Calculated properties

At the DFT (r2SCAN) level, the (107) surface plane of tantalum molybdenum silicide TaMo2Si6 in I4/mmm shows a work function of 4.56 eV.
According to r²SCAN+rVV10, HgBS in R-3m has an enthalpy of formation of -0.28 eV per atom.
According to evGW0 from r²SCAN, GeSe (germanium(II) selenide) in Cmcm has a minimum direct band gap (evGW0) of 1.02 eV. Measurements on GeSe (Pnma) find a smallest direct gap of 1.15 eV (single crystal, room-temperature absorption).
According to Boltzmann equation in PET-MAD, on a structure that the potential relaxed and DFT didn't, the gold indium gallium oxide Au4InGa3O8 in P63/mmc (temperature: 300, grain: 50) has a 4ph share of the total scattering rate of heat-carrying phonons at room temperature (phonon BTE with an ML potential) of 8.2 %, a κ-weighted median phonon MFP (MLIP, BTE, 300 K) of 84.7 nm, a MLIP lattice thermal conductivity in the a direction at room temperature from the phonon BTE of 9.25 W/m·K, a κ_lat along the b axis at room temperature from the phonon Boltzmann equation with a machine-learned potential of 9.25 W/m·K, a κ_L along c at room temperature (MLIP-BTE) of 18.79 W/m·K and an average lattice thermal conductivity at room temperature for a grain size of 50 nm (BTE, machine-learning potential) of 5.01 W/m·K.
According to DFT (r2SCAN), the manganese titanium nitride MnTiN2 in I-42d has a bulk modulus B_0 of 151 GPa.
According to DFT (r2SCAN), the rhenium osmium boride ReOsB4 in Pmm2 has an enthalpy of formation of -0.31 eV per atom.
At the DFT (r2SCAN) level, ZnBe4Te5 in I-4 (temperature: 300) shows a c-axis phonon thermal conductivity κ_ph at room temperature (Boltzmann transport equation, r²SCAN meta-GGA) of 22.06 W/m·K.
According to vdW-DF3-opt2, BeRe2O8 (beryllium perrhenate) in C2/m has a net magnetic moment μ of 0.00 μ_B/atom.
According to hybrid DFT (HSE06), Li2GaGeO3N in Ama2 has an enthalpy of formation of -1.66 eV per atom.
At the DFT (r2SCAN) level, Ag2AuGe2Si3P6(11-1) surface in Cm (remark: may be polar) shows a surface energy of 0.98 J/m2.
At the DFT (r2SCAN) level, Ti3P-type Ta3Ge shows a net magnetic moment μ of 0.00 μ_B/atom.
According to hybrid DFT (HSE06), the potassium mercury cadmium telluride K2Hg2Cd4Te7 in P42nm has a net magnetic moment μ of 0.00 μ_B/atom.
At the hybrid DFT (HSE06) level, LiCu3H4 in Pnma shows a computed direct band gap of 1.39 eV, a D_calc of 4.75 g/cc and a decomposition energy (negative if stable) of 39 meV/atom.
At the phonons alone in r²SCAN, at 300 K level, the lithium nickel germanide LiNiGe in P4/nmm shows an electron mean free path λ at room temperature (r2SCAN) of 6.2 nm.
At the DFT (r2SCAN) level, t-aluminium trifluoride (remark: without LO-TO splitting) shows an ω_max(Γ) of 790 cm-1.
At the DD-r²SCANH with spin-orbit coupling level, beta-SeO2 in Pmc21 shows an E_g^dir − E_g (DD-r2SCANH) of 0.24 eV.
According to hybrid DFT (HSE06), AlAs (aluminium arsenide) in Pbam has a computed band-gap energy of 2.30 eV. As measured, AlAs (zincblende, F-43m) has a band gap of 2.15 eV (300 K, indirect).
According to DFT (r2SCAN), the rubidium lithium iron fluoride Rb2LiFeF6 in Fm-3m has a bulk modulus B_0 of 50 GPa.
At the perturbation theory (r²SCAN) level, the thallium niobium selenide TlNbSe3 in P21/c (temperature: 600, bands: hse06, carriers: electrons, doping: 19) shows an ε_∞ (AMSET input) of 14.1.
According to DFT (r2SCAN), the rubidium barium bismuth oxide RbBa2Bi2O7 in I4/mmm has an enthalpy of formation of -1.88 eV per atom.
According to DFT (r2SCAN), the (001) surface of Na3C4S in Immm has a surface energy of 0.20 J/m2.
According to r²SCAN+U, CaThV2O8 in C2/c has a four-phonon contribution to the total scattering rate of heat-carrying phonons at room temperature (BTE, r2SCAN+U) of 7.3 %.
At the HSE06, on the structure from r²SCAN+rVV10, of the electrons alone, at long wavelengths level, TiO(SeO3) in P21/c shows an optical birefringence from the HSE06 hybrid functional of 0.115 and a n_HSE06 of 1.963.
According to HSE06 with spin-orbit coupling where it matters, averaged at 300 K, over all directions, Cd7Ga3Sb3S7 in Pmm2 (carriers: holes) has a HSE06 mean hole effective mass m_h* of 0.23 m_e.
According to hybrid DFT (HSE06), N2O (dinitrogen oxide) in Pnma has a computed band-gap energy of 7.60 eV.
According to DFT (r2SCAN), the scandium zirconium nitride Sc3Zr5N8 in R-3m has a net magnetic moment μ of 0.00 μ_B/atom.
At the Boltzmann equation in PET-MAD, on a structure that the potential relaxed and DFT didn't level, Mg2SeS in R-3m (temperature: 300) shows an average lattice thermal conductivity at room temperature from the Boltzmann transport equation with a machine-learned potential of 5.06 W/m·K, a lattice thermal conductivity (LTC) along the highest-LTC direction, MLFF-based BTE, 300 K of 5.06 W/m·K, a lowest principal lattice thermal conductivity (LTC) at room temperature from a phonon BTE calculation with a machine learning potential (MLP) of 5.06 W/m·K, a max/min LTC anisotropy at room temperature (MLIP-BTE) of 1.00, an orientation-averaged phonon thermal conductivity at room temperature excluding phonon-isotope scattering (BTE with MLIP force constants) of 5.20 W/m·K and an average fractional linewidth Γ/ω at room temperature from the phonon BTE with an ML potential of 2.36 %.
At the DFT (r2SCAN) level, TaW2O7F2 in C2 shows an enthalpy of formation of -2.70 eV per atom.
At the perturbation theory (r²SCAN) level, BeSnAsP in Cc shows an ε_∞ (AMSET input) of 10.6.
At the DFT (r2SCAN) level, RuBe2 intermetallic in P-62m shows an average volume per atom of 9.5 Å^3/atom.
At the r²SCAN, from the optical spectrum level, the aluminum lead telluride Al5Pb2Te2 in P4/m shows a conduction-electron plasma energy of 4.51 eV.
At the DFT (r2SCAN) level, InSn2SbO8 in Immm shows an orientation-averaged dn/dp of -5.56 10⁻³ per GPa, a maximum stress-optic constant C of 7.01 per TPa, a largest longitudinal-mode acousto-optic figure of merit of 4.09 10⁻¹⁵ s³/kg and a largest Brillouin scattering figure of merit n⁷p²/ρv of 393.4 10⁻⁹ m² s/kg.